Simulation summary

Task: estimate the optB88-vdW result for Ir on the Co site in Heusler NbCo2Al (1 in 16) (remark: doubtful: it includes the strain energy of another functional's geometry).
Answer: substitution energy -0.3 eV

Q: What does r2SCAN give for Co on the Cu site (next to 8 Cu and 4 Pt) in tetragonal Pt2AuCu5 (I4/mmm) (1 in 20)?
A: The lattice constant a is 5.467 Å, the lattice constant c is 7.130 Å, the mean distance from the doped site to its 12 nearest neighbours is 2.668 Å and the change in volume per atom is 0.158 %.

Task: estimate the r2SCAN result for Cd substituting for Na (site 2 of 2) in Na2LiScCl6 (R3) (1 in 6).
Answer: net spin moment of the cell 1 μB and largest spin moment on one atom 0.422 μB

Task: estimate the PBEsol result for a neutral Ni vacancy in Fe7Pt3Ni2 (P2/m) (24-atom cell).
Answer: density of states within about 0.4 eV of the Fermi level 1.039 states/eV per atom, spin polarisation near the Fermi level -36.09 %, net spin moment of the cell 41.79 μB and largest spin moment on one atom 2.768 μB

Q: What does r2SCAN give for the (100) facet of monoclinic Ba3Sr (C2/m) (12.2 Å film)?
A: The work function is 2.3 eV.

Q: What does HSE06 give for the (11-20) facet of rhombohedral RuNi2Cu2 (R-3m) (8.9 Å film)?
A: The theoretical band gap is 0.0 eV.

Q: What does PBEsol give for Pb on the Bi site in cubic PtBiSe (P213) (1 in 8)?
A: The density of states within about 0.4 eV of the Fermi level is 0.426 states/eV per atom.

Q: What does LDA give for the (10-10) surface of Hf2As (P-62m) (18.7 Å film)?
A: The work function is 4.2 eV.

Task: estimate the r2SCAN result for the (100) facet of monoclinic SnTaO3 (C2) (10.3 Å film).
Answer: surface energy 0.7 J/m²

Task: estimate the N12 result for a neutral Cu interstitial in Cs2PdSeTe (Imm2) (35-atom cell).
Answer: theoretical widest gap near the Fermi level 0.771 eV and theoretical gap between filled and empty levels 0.000 eV

Q: What does SG4 give for Ir on the Rh site in monoclinic Sr2Rh2Ga3 (C2/m) (1 in 8) (remark: doubtful: it includes the strain energy of another functional's geometry)?
A: The substitution energy is 0.3 eV.

Task: estimate the r2SCAN+SOC result for tetragonal NbRuPt2 (P4/mmm).
Answer: density of states within about 0.4 eV of the Fermi level 0.553 states/eV per atom

Q: What does HISS give for the (10-10) surface of SrSiV2O8 (P-3) (9.2 Å film) (remark: doubtful: it includes the strain energy of another functional's geometry)?
A: The surface energy is 0.7 J/m².

Task: estimate the r2SCAN result for a neutral In-on-Ti antisite (site 2 of 3) in Ti5AuIn4 (P4/mmm) (40-atom cell).
Answer: density of states within about 0.4 eV of the Fermi level 0.793 states/eV per atom

Task: estimate the PBEsol result for the (010) facet of monoclinic FeBi2SnO6 (P21/c) (12.0 Å film).
Answer: net moment 0.4 μB per atom

Q: What does PBEsol give for orthorhombic InAl4P4As (Imm2)?
A: The lowest optical phonon at the zone centre (negative if imaginary) is 58.92 cm⁻¹.

Q: What does GAM give for Rh on the In site in trigonal InSiTe3 (P-31m) (1 in 6) (remark: doubtful: it includes the strain energy of another functional's geometry)?
A: The substitution energy is 0.0 eV.

Q: What does PBEsol+DMFT give for a neutral Cr-on-Si antisite in Nb2Cr3Si (R-3m) (24-atom cell)?
A: The largest lasting moment of a d shell in the paramagnet is 0.387 μB and the largest instantaneous moment of a d shell is 2.029 μB.

Task: estimate the HSE06 result for a film, in (100) orientation, of ScHfSn (about 8 Å thick ({110} on the underlying tetragonal axes), with Zr for the outermost Sc).
Answer: theoretical band gap 0.0 eV

Q: What does SevenNet-0 (machine-learned potential) give for tetragonal AgZn2GaO4 (I-42m)?
A: The bulk modulus is 118 GPa.

Q: What does LDA give for tetragonal Mn2FeCoN4 (I-4)?
A: The density of states within about 0.4 eV of the Fermi level is 0.825 states/eV per atom.

Q: What does HSE06 give for the (100) facet of monoclinic KBiO2 (C2/c) (12.8 Å film)?
A: The electron affinity is 2.7 eV.

Task: estimate the vdW-DF3-opt2 result for cubic BaNiSb (P213).
Answer: density of states within about 0.4 eV of the Fermi level 0.635 states/eV per atom

Task: estimate the r2SCAN+D4+SOC result for orthorhombic NO3Br (P212121).
Answer: theoretical widest gap near the Fermi level 2.401 eV and theoretical gap between filled and empty levels 2.401 eV

Q: What does r2SCAN give for hexagonal Zn2Mo3O8 (P63mc) (remark: doubtful: this method may have relaxed the cell to another structure than the given one)?
A: The lattice constant a is 5.745 Å and the lattice constant c is 10.42 Å.
In the lab, it shows a = 5.773, c = 9.912 Å (18 K, diffraction).

Q: What does PBEsol give for cubic Co2SiGe3 (Pn-3m)?
A: The volume is 14 Å³ per atom.

Task: estimate the PBEsol result for cubic BaPdIn (P213).
Answer: bulk modulus 41 GPa

Task: estimate the HSE06 result for N on the O site (next to 3 Lu) in hexagonal Y2LuScO6 (P-6m2) (1 in 18) (remark: doubtful: it includes the strain energy of another functional's geometry).
Answer: substitution energy 5.5 eV

Q: What does r2SCAN give for the (11-20) facet of hexagonal Zr4InC2S (P-6m2) (5.0 Å film)?
A: The mean distance to the nearest neighbour is 2.369 Å, the distance between the film's outermost nuclei is 3.901 Å and the shortest distance between two atoms is 2.163 Å.

Q: What does HISS give for the (001) surface of KInS (Cmcm) (15.0 Å film)?
A: The electron affinity is 2.8 eV.

Task: estimate the PBEsol result for a neutral vacant S site (site 2 of 10) in triclinic V3S5 (P1) (32-atom cell, V-rich).
Answer: defect formation energy 1.0 eV

Q: What does HSE06 give for the (001) surface of VSiO3 (C2/c) (9.9 Å film) (remark: not the ground state)?
A: The electron affinity is 4.2 eV.